Simulation summary

MgV2S5O (space group Cm)
functional: PET-OMAD-S (machine-learned potential)
volume: 18.8 Å3/atom

MgGeN2 (space group R3m), under biaxial strain of +3% in the (10-10) plane
functional: PBEsol
volume: 12.5 Å3/atom

Pd3Pt5B4 (space group Cm)
functional: r²SCAN
volume: 13.0 Å3/atom

pyrite-type PtBi2 (space group Pa-3)
functional: PBEsol
volume: 25.3 Å3/atom
measured: volume 25.08 Å³/atom (diffraction)